DFT results

At the PBEsol level, stannite Cu2HgSiTe4 [I-42m] shows a cell volume per atom of 27.4 Å3/atom. At the HSE06 level, Li2PbGeSeS3 [Cm] shows a cell volume per atom of 21.7 Å3/atom. At the r2SCAN level, K2BrCl [P-6m2] shows a cell volume per atom of 41.9 Å3/atom. According to r2SCAN, Li2BaP2 [I4/mmm] has a cell volume per atom of 19.9 Å3/atom. At the HSE06 level, PdCuSb2 [P-3m1] shows a cell volume per atom of 20.1 Å3/atom. At the PET-OMat-S (machine-learned potential) level, Hf3Zn2In [P4/mmm] shows a cell volume per atom of 19.3 Å3/atom. According to MS2, Fe4HfSi3 [P4/mmm] has a cell volume per atom of 11.3 Å3/atom. According to PBEsol, Sc2Co3Ga [R-3m] (-1% uniaxial strain along [1-100]) has a cell volume per atom of 13.6 Å3/atom. At the r2SCAN level, Zr6NiGa2 [P-62m] (at 6 GPa) shows a cell volume per atom of 19.0 Å3/atom. At the WC level, cesium selenide [Fm-3m] shows a cell volume per atom of 47.0 Å3/atom. According to PBEsol, Ga2Al2N3P [P3m1] (+0.8% uniaxial strain along [1-100]) has a cell volume per atom of 12.9 Å3/atom. At the r2SCAN level, SrMoO4 [Cmcm] shows a cell volume per atom of 16.6 Å3/atom. Experimentally, SrMoO4 (I41/a) has a volume of 14.64 Å³/atom (298 K, diffraction). At the HSE06 level, YRh2Al2 [Fmmm] shows a cell volume per atom of 17.7 Å3/atom. At the BLYP level, Mg6AgZn [I4/mmm] shows a cell volume per atom of 21.4 Å3/atom. At the PBEsol level, In2AlP3 [Cm] shows a cell volume per atom of 20.2 Å3/atom. At the r2SCAN level, GeSiO4 [Cmmm] (+1% biaxial strain in the (001) plane) shows a cell volume per atom of 8.7 Å3/atom. According to PET-OMAD-S (machine-learned potential), BeCu2SiS4 [I-42m] has a cell volume per atom of 16.3 Å3/atom. At the EAM (force field) level, Ta6NiPt3 [Amm2] (-0.75% biaxial strain in the (100) plane) shows a cell volume per atom of 16.6 Å3/atom. According to HSE06, Al3GaS3Se3 [R3] has a cell volume per atom of 19.0 Å3/atom. At the PET-OMat-S (machine-learned potential) level, MoNb2Ru3 [P4/mmm] shows a cell volume per atom of 15.7 Å3/atom. According to r2SCAN+D3(BJ), Rb2CaMgF6 [Fm-3m] has a cell volume per atom of 15.1 Å3/atom. According to PET-OMat-S (machine-learned potential), ZnAl4As4S [R3m] (+1.6% biaxial strain in the (0001) plane) has a cell volume per atom of 23.5 Å3/atom. According to r2SCAN, BaPo [Fm-3m] has a cell volume per atom of 46.8 Å3/atom. At the HISS level, Mg5Se2Te3 [R3m] shows a cell volume per atom of 30.5 Å3/atom.